## TaNO (C2/m)
PBE results
unit-cell parameter a: 13.17 Å
unit-cell parameter b: 3.891 Å
c: 6.759 Å
mass per unit volume: 8.491 g cm⁻³
nearest-neighbor distance averaged over all atoms: 1.958 Å
lattice angle β of the conventional cell: 107.6 °
measured: a = 12.931, b = 3.874, c = 6.698 Å (powder X-ray diffraction, on the paper's own axes)

## orthorhombic HfPN3 (Amm2)
GLLB-SC results
remark: doubtful
direction-averaged hole mass m_h (harmonic mean): 0.986 m_0

## monoclinic Ta2WC3 (C2/m)
LDA results
remark: doubtful: it includes the strain energy of another functional's geometry
formation enthalpy: -0.38 eV/atom

## Sb2Se2Te (R3m), -1% biaxial strain in the (0001) plane
PBE+D3(BJ) results
remark: without LO-TO splitting
highest phonon wavenumber at q = 0 (without LO–TO splitting): 195 1/cm

## trigonal PbGe2C3 (P3m1)
PBEsol results
CBM effective mass: 0.12 m_0

## orthorhombic Co3Pd2Ge2Si3 (Cmmm)
PBEsol results
unit-cell parameter a: 3.795 Å
unit-cell parameter b: 26.52 Å
c: 2.624 Å
mass per unit volume: 7.788 g cm⁻³
nearest-neighbor distance averaged over all atoms: 2.366 Å
distance from germanium to the closest atom in its first coordination shell: 2.383 Å

## Ge2VAsS5 (P3m1), on the lattice of Ge2VSbS5
r2SCAN results
magnetic moment per atom: 0.22 Bohr magnetons per atom

## Li4SrSe2I2 (P4/mmm)
PET-MAD-S 1.6 (machine-learned potential) results
formation enthalpy: -1.57 eV/atom